Calculated properties

Calculations on ZrSi3O8 in R3m (at 1 GPa) with PBE yield a volumetric change of -0.849 %.
Calculations on O3 Pb1 Zr1 in Amm2, No. 38 (-0.75% strain applied along the [010] axis) with PBEsol yield a volume per atom of 14.4 Å³ per atom. When unstrained O3 Pb1 Zr1 (Amm2) is measured, the volume is 14.36 Å³/atom (diffraction).
With HSE06@PBE, we obtain for Mg1 O6 Si2 Zn1 in R3, No. 146 a calculated lowest direct band-gap energy E_dir of 6.787 eV.
Calculations on a freestanding sheet of Mo1 Se1 Te1 (biaxial strain ε_∥ = +2.4%) with GLLB-SC yield a m_e* of 0.45 m_e.